Calculated properties

Compound; Symmetry; Case; Functional; Remark; Result; lab value
RhPtAl2; P4/mmm, tetragonal; -; MACE-MPA-0 (machine-learned potential); -; "shear modulus (Hill average) 72.12 GPa; Young's modulus (Hill average) 193.3 GPa; Poisson's ratio (Hill average) 0.340; longitudinal speed of sound in a polycrystal 5.361 km/s; transverse speed of sound in a polycrystal 2.640 km/s; elastic Debye temperature 365.1 K"; -
HgZn2S2Se; R3m, rhombohedral; (11-20) face, 9.8 Å thick layer; HISS; -; calculated band gap 2.45 eV; -
Mo2C; Pnnm; (010) surface, 13.0 Å film; DFT-HSE06; doubtful: it includes the strain energy of another functional's geometry; surface energy 3.25 J/m²; -
CaIrGa4; Pmma; -; PET-MAD-S 1.6 (machine-learned potential); -; formation energy -0.55 eV per atom; -
ordered Ga0.25Al0.75P0.75As0.25; Pm, monoclinic; neutral As vacancy, 32-atom simulation cell; revTPSS; doubtful; calculated widest gap near the Fermi level 0.814 eV; -
Nb10Ga3Sn3; P1, triclinic; neutral H at an interstitial site, 32-atom simulation cell; r2SCAN+SOC; -; density of states within about 0.4 eV of the Fermi level 0.562 states/eV per atom; -
FePtNi2; I4/mmm, tetragonal; (100) face, 7.3 Å thick layer; DFT-r2SCAN; doubtful: it includes the strain energy of another functional's geometry; surface energy 2.35 J/m²; -
AlB2As3; P3m1, trigonal; Si dopant on an As site (next to 3 Al and 1 B), substitution level 1/27; DFT-PBEsol; doubtful; "net spin moment of the cell 0.000 μB; largest spin moment on one atom 0.000 μB"; -
ordered Hf0.5Zr1.5Pd; P4mm, tetragonal; (110) face, 9.3 Å thick layer; MS-PBEl; -; density of states within about 0.2 eV of the Fermi level 0.898 states/eV per atom; -
Zr2SSeTe2; Pm; sheet, 2 layers; r2SCAN+D3(BJ); -; work function 4.96 eV; -
Ca2VO3; Immm; neutral V vacancy, 36-atom cell; DFT-HSE06; -; "calculated gap between filled and empty levels 0.050 eV; net spin moment of the cell 1 μB; largest spin moment on one atom 2.403 μB"; -
K3H2GeNO3; P-1; Bi substituting for Ge, 1 in 4; r2SCAN+rVV10; -; "net spin moment of the cell 1 μB; largest spin moment on one atom 0.245 μB"; -
Hf4CuZn; P4/mmm, tetragonal; (110) face, 6.7 Å thick layer; vdW-DF; -; density of states within about 0.2 eV of the Fermi level 1.323 states/eV per atom; -
SrMg2Pd; Cmcm, orthorhombic; -; DFT-r2SCAN; doubtful: the k-mesh, or the interpolation on it, may be too coarse; "lattice constant a 4.360 Å; lattice constant b 11.37 Å; lattice constant c 8.192 Å"; a = 4.364 Å (single crystal, single-crystal X-ray diffraction, on the paper's own axes)
Ca2RhN2; I4/mmm, tetragonal; -; DFT-HSE06; doubtful: it includes the strain energy of another functional's geometry; formation energy -0.52 eV per atom; -
Ag2GaS3; Cc, monoclinic; (010) face, 12.0 Å thick layer; PET-OMat-S (machine-learned potential); -; surface energy 0.35 J/m²; -
YScN2; R-3m, rhombohedral; (10-10) face, 3.8 Å thick layer; PET-MAD-S 1.6+D3(BJ) (machine-learned potential); -; surface energy 2.23 J/m²; -
cubic Cu3N; -; Cr dopant on a Cu site, substitution level 1/24; DFT (LDA); doubtful: the moment doesn't fit the electron count, so bands are partly filled on this k-mesh; "net spin moment of the cell 4.265 μB; largest spin moment on one atom 3.534 μB"; -
Co3NiCu2; P-6m2, hexagonal; -; DFT-HSE06; doubtful: it includes the strain energy of another functional's geometry; formation energy 0.06 eV per atom; -
SrPtO3; R-3, rhombohedral; (10-11) face, 9.2 Å thick layer; HISS; -; calculated smallest direct gap 1.967 eV; -
Ga2B3N5; Cm, monoclinic; neutral Ga vacancy (site 2 of 2), 30-atom simulation cell; optB86b-vdW; doubtful: the moment doesn't fit the electron count, so bands are partly filled on this k-mesh; "net spin moment of the cell 1.417 μB; largest spin moment on one atom 0.398 μB"; -
Cu2ZnI4; I-42m, tetragonal; neutral interstitial Cu, 35-atom cell, chemical potentials of the pure elements; DFT-HSE06; doubtful: it includes the strain energy of another functional's geometry; formation energy 2.36 eV; -
Ga2AlBN4; P-42m, tetragonal; Si dopant on a B site, substitution level 1/4; DFT-r2SCAN; -; "lattice constant a 4.280 Å; lattice constant c 4.302 Å; mean distance from the doped site to its 4 nearest neighbours 1.777 Å; change in volume per atom 2.797 %"; -
ScHfSn; -; (100) film, about 8 Å thick ({110} on the underlying tetragonal axes), with Ti for the outermost Sc; DFT-PBEsol; -; "mean distance to the nearest neighbour 2.880 Å; height between the outermost atoms 6.429 Å; distance from a replaced site to the nearest atom of the rest of the film 2.753 Å"; -
Cs2NiPo2; Immm, orthorhombic; -; r2SCAN+rVV10; doubtful; hole mass (harmonic mean over directions) 2.060 m_e; -
minium (Pb3O4); -; Mn dopant on a Pb site (3-fold site), substitution level 1/12; DFT-r2SCAN; doubtful: the moment doesn't fit the electron count, so bands are partly filled on this k-mesh; "net spin moment of the cell 3.326 μB; largest spin moment on one atom 3.213 μB"; -
Cs2InBiI6; R-3, rhombohedral; (10-10) face, 7.7 Å thick layer; DFT-r2SCAN; -; ionization potential 5.67 eV; -
Ba2SrGe6; Immm; La substituting for Sr, 1 in 4; DFT-r2SCAN; -; density of states within about 0.4 eV of the Fermi level 0.264 states/eV per atom; -
Al4PAsSb2; Cm; -; DFT-PBEsol; -; volume 25.2 Å³ per atom; -
CuAsSe2; Pna21, orthorhombic; (100) face, 7.6 Å thick layer; EV93; -; calculated band gap 0.52 eV; -
W2Mo4RuIr; Pmmm, orthorhombic; -; DFT-HSE06; -; volume 15.1 Å³ per atom; -
Zr2Si; I4/mcm, tetragonal; Co dopant on a Si site, substitution level 1/8; DFT-HSE06; -; substitution energy 3.38 eV; -